Simulation summary

[SevenNet-l3i5 (machine-learned potential)] VNiGe in No. 187: cell volume per atom = 13 Å³/atom
[PET-OMAD-S+D3(BJ) (machine-learned potential)] AgAlGeS4 in No. 82: cell volume per atom = 21 Å³/atom
[r²SCAN+D3(BJ)] C20H16Br2 in No. 2, external pressure of 4.5 GPa: cell volume per atom = 8 Å³/atom; vs measured: C20H16Br2 (P-1) at ambient pressure: volume 10.60 Å³/atom (133 K, diffraction)
[r2SCAN] Ag3TlGa2Se6 in No. 82: cell volume per atom = 26 Å³/atom